First-principles data

Nb$_{3}$MoRu$_{2}$ [#65], +1.5% biaxial strain in the (001) plane, other dimensions held / DFT-HSE06 / DOS within ~0.2 eV of E$_{F}$: 0.411 states/eV per atom / total energy per atom referenced to zero strain: 12.85 meV per atom / mean in-plane normal stress in the tension-positive convention: 8.492 GPa
Zr$_{3}$AgAl$_{3}$Si$_{2}$ [#189] / optB86b-vdW / formation enthalpy: -0.53 eV/atom
BaSrNi$_{4}$ [#71] / r2SCAN+rVV10 / formation enthalpy: 0.13 eV/atom
YOs2GeAs [I4mm] / DFT-HSE06 / elastic stiffness coefficient c$_{33}$: 281.6 GPa / elastic stiffness coefficient c$_{44}$: 78.90 GPa / Hill-averaged Poisson ratio: 0.273 / speed of sound (longitudinal, polycrystalline): 5.045 km s⁻¹ / aggregate shear-wave velocity V$_{S}$: 2.821 km s⁻¹ / Debye temperature from elastic constants: 360.0 K
HgMoO4 [C2/c] / DFT-HSE06 / lattice parameter a: 11.17 Å / b lattice parameter: 6.295 Å / c lattice constant: 5.167 Å / density: 7.041 g cm⁻³ / nearest-neighbor distance averaged over all atoms: 1.831 Å / β (conventional cell): 110.6 degrees; vs observed: a = 11.282, b = 6.055, c = 5.154 Å (structure determination, on the paper's own axes)
MgGeN$_{2}$ [#122] / WC / mean atomic volume: 12.1 Å³ per atom
Ba2RuTlO6 [Fm-3m] / MACE-MPA-0 (machine-learned potential) (remark: not the ground state) / formation enthalpy: -1.78 eV/atom
TaV$_{2}$MoO$_{6}$ [#146], at 7.5 GPa / MS1 (remark: doubtful) / calculated band-gap energy: 0.69 eV
KInS2 [P3m1] / DFT-HSE06 / formation enthalpy: -0.90 eV/atom
Ba$_{2}$Zn$_{4}$BiP$_{3}$ [#21] / HSEsol / calculated band-gap energy: 0.00 eV
rock-salt InAs [Fm-3m], +1% biaxial strain in the (001) plane / DFT (LDA) / DOS within ~0.2 eV of E$_{F}$: 0.596 states/eV per atom / average Fermi velocity: 8.359 10⁵ m/s
MgCd$_{2}$ZnSe$_{4}$ [#6], at 1 GPa / optB88-vdW / calculated lowest direct bandgap: 0.950 eV
CsVS3 [C2221] / DFT-r2SCAN / calculated band-gap energy: 0.00 eV
Zn$_{2}$SSe [#115], +1.6% biaxial strain in the (001) plane / DFT-r2SCAN / mean atomic volume: 21.4 Å³ per atom
NbNi$_{6}$Ga [#187] / vdW-DF-cx (remark: doubtful: it includes the strain energy of another functional's geometry) / formation enthalpy: -0.26 eV/atom
HfPdNi2Ge2 [P4mm], +2% biaxial strain in the (001) plane / DFT-PBEsol / mean atomic volume: 14.6 Å³ per atom
HfV$_{3}$C$_{4}$ [#221] / PET-OMAD-S (machine-learned potential) (remark: without LO-TO splitting) / maximum zone-center phonon frequency (no LO-TO splitting): 791 cm-1
NbTi5C6 [P-3m1], -1.5% uniaxial strain along [0001] / HISS / DOS within ~0.4 eV of E$_{F}$: 0.140 states/eV per atom / total energy per atom referenced to zero strain: 3.929 meV per atom / uniaxial stress (+ tensile, − compressive): -8.450 GPa
RuRhGa$_{2}$ [#123] / WC / DOS within ~0.2 eV of E$_{F}$: 0.372 states/eV per atom / average Fermi velocity: 5.879 10⁵ m/s
ZrTe$_{2}$ [#166] / r2SCAN+rVV10 / mean atomic volume: 32.1 Å³ per atom
BaMg2PAs [P3m1] / DFT-PBEsol (remark: without LO-TO splitting) / maximum zone-center phonon frequency (no LO-TO splitting): 293 cm-1
Au$_{3}$Si [#25] / DFT-HSE06 / calculated band-gap energy: 0.00 eV
Sn$_{5}$S$_{2}$Se$_{2}$Te [#160], on the lattice of Pb5S2Se2Te / DFT-r2SCAN / calculated band-gap energy: 0.40 eV
Ba2GeSe4 [Ama2] / DFT-r2SCAN / calculated lowest direct bandgap: 2.367 eV
Sc$_{2}$CuAg [#123] / DFT-PBEsol / product of resistivity and electron mean free path along the c direction: 11.63 10⁻¹⁶ Ω m² / Hill-averaged Poisson ratio: 0.326 / speed of sound (longitudinal, polycrystalline): 4.889 km s⁻¹ / aggregate shear-wave velocity V$_{S}$: 2.485 km s⁻¹ / Debye temperature from elastic constants: 316.8 K
Fe$_{3}$N$_{2}$ [#139], +0.75% uniaxial strain along [100] / DFT-r2SCAN (remark: not the ground state) / magnetic moment per atom: 0.00 μB/atom
Hf2SSe2Te [P3m1] / r2SCAN+D3(BJ) (remark: without LO-TO splitting) / maximum zone-center phonon frequency (no LO-TO splitting): 292 cm-1
NaNCO [#160], at 2.5 GPa / GW (G0W0 from PBE) / calculated lowest direct bandgap: 7.984 eV
Y$_{2}$CuPt [#225] / DFT-PBEsol / intrinsic resistivity at 300 K: 20.6 micro-ohm cm
Rb$_{2}$TlI$_{3}$ [#71], +1.5% biaxial strain in the (001) plane / GW (G0W0 from HSE06) / calculated lowest direct bandgap: 5.556 eV
hexagonal close-packed Ru, +2% uniaxial strain along [1-100] / GFN1-xTB (tight binding) / total energy per atom referenced to zero strain: 6.448 meV per atom / uniaxial stress (+ tensile, − compressive): 6.510 GPa
Pb$_{2}$Sn$_{2}$Se$_{2}$STe [#8], +3% biaxial strain in the (001) plane / PET-OMat-S (machine-learned potential) / mean atomic volume: 30.6 Å³ per atom